Simulation summary

| Formula | Symmetry | Functional | Result | experimental value |
|---|---|---|---|---|
| Mn2 O3 Se2 Y2 | I4/mmm | r²SCAN | maximum local magnetic moment 3.78 μ_B; saturation magnetic polarisation Js 0.00 T; magnetic energy difference ΔE = E_other − EFM (lowest-energy other order) -248.8 meV per magnetic atom | - |
| Mn2 Ni1 Te1 | Cmme | r²SCAN | maximum local magnetic moment 3.86 μ_B; saturation magnetic polarisation Js 0.00 T; absolute spin polarisation at the Fermi level 0.0 %; magnetic energy difference ΔE = E_other − EFM (lowest-energy other order) -75.1 meV per magnetic atom | - |
| Mn1 Ni1 Zn1 | P4mm | r²SCAN | maximum local magnetic moment 3.70 μ_B; saturation magnetic polarisation Js 1.34 T; absolute spin polarisation at the Fermi level 7 %; magnetic energy difference ΔE = E_other − EFM (lowest-energy other order) 18 meV per magnetic atom | - |
| layered lithium chromium oxide | - | r2SCAN+U | maximum local magnetic moment 2.41 μ_B; saturation magnetic polarisation Js 0.00 T; magnetic energy difference ΔE = E_other − EFM (lowest-energy other order) -45 meV per magnetic atom | ordered moment 2.68 μB (for Cr, give or take 0.13) |
| Mn6 Ni1 Sn1 Zn1 | Cm | r²SCAN | maximum local magnetic moment 3.84 μ_B; saturation magnetic polarisation Js 0.05 T; absolute spin polarisation at the Fermi level 2 %; magnetic energy difference ΔE = E_other − EFM (lowest-energy other order) -127 meV per magnetic atom | - |
| Cr1 Mo1 O3 | R-3 | HSE | maximum local magnetic moment 2.40 μ_B; saturation magnetic polarisation Js 0.00 T | - |
| La2 Ni1 O4 | I4/mmm | r²SCAN | maximum local magnetic moment 1.50 μ_B; saturation magnetic polarisation Js 0.00 T; magnetic energy difference ΔE = E_other − EFM (lowest-energy other order) -208 meV per magnetic atom | La2 Ni1 O4 (phase not stated): ordered moment 1.68 μB (for Ni, neutron diffraction) |